First-principles data

crystal; space group; system; functional; result; measured
chalcopyrite AgGaSe₂; -; pressure: 2 GPa; revPBE0; calculated lowest direct band-gap energy E_dir 2.216 eV; AgGaSe2 (I-42d) at ambient pressure: band gap 1.83 eV
monoclinic ordered Zn₀.₄Cd₀.₆Se₀.₂Te₀.₈; Cm; -; DFT (r2SCAN); atomic volume 31 Å3/atom; -
orthorhombic BiNbO₄; Cmc2₁; -; r2SCANh; calculated lowest direct band-gap energy E_dir 3.849 eV; BiNbO4 (P-1): band gap 3.36 eV (powder, diffuse reflectance)
tetragonal W₂Ir₄CuNi; P4/nmm; biaxial ε_∥ = +3%, (001) plane; DFT-LDA; near-Fermi-level density of states (DOS, window half-width ≈ 0.4 eV) 0.657 states/eV per atom; -